Q: What does HSE06 give for BaAl2O(BO3)2 (space group R32)?
A: The ion-clamped dielectric constant is 2.34, the frequency of the lowest-lying optic mode at the zone centre is 49 cm^-1 and the frequency of the highest optical mode at the Γ point (LO–TO splitting included) is 1422 cm^-1.
Measurements on it find an electronic permittivity of 2.46 (in the basal plane, square of the refractive index at the longest measured wavelength).

Task: estimate the HSEsol result for Zn2SiTe4 (space group I-42m).
Answer: ion-clamped dielectric constant 7.79, frequency of the lowest-lying optic mode at the zone centre 58 cm^-1 and frequency of the highest optical mode at the Γ point (LO–TO splitting included) 385 cm^-1

Task: estimate the r2SCAN result for BaCuScS3 (space group Cmcm).
Answer: ion-clamped dielectric constant 6.87, frequency of the lowest-lying optic mode at the zone centre 65 cm^-1, frequency of the highest optical mode at the Γ point (LO–TO splitting included) 348 cm^-1 and mean polar phonon frequency 151 cm^-1

Task: estimate the HSE06 result for MgAl2O4 spinel (space group Fd-3m).
Answer: ion-clamped dielectric constant 2.87, frequency of the lowest-lying optic mode at the zone centre 267 cm^-1 and frequency of the highest optical mode at the Γ point (LO–TO splitting included) 860 cm^-1
As measured, MgAl2O4 (Fd-3m) has an electronic permittivity of 2.77 (300 K, infrared reflectance).